Rb2SnO2 (P212121): calculated and measured properties

Volume
- calculated, HSE06+D3: 22.83 Å³/atom
- calculated, PET-OMat-S (machine-learned potential): 25.54 Å³/atom
- calculated, r2SCAN: 24.44 Å³/atom
- calculated, HSEsol: 23.73 Å³/atom
- calculated, PET-OMat-S+D3(BJ) (machine-learned potential): 24.03 Å³/atom
- calculated, PBE: 25.88 Å³/atom
- calculated, r2SCAN+rVV10: 23.59 Å³/atom
- calculated, r2SCAN+D3(BJ): 23.73 Å³/atom
- expt.: 24.10 Å³/atom (diffraction)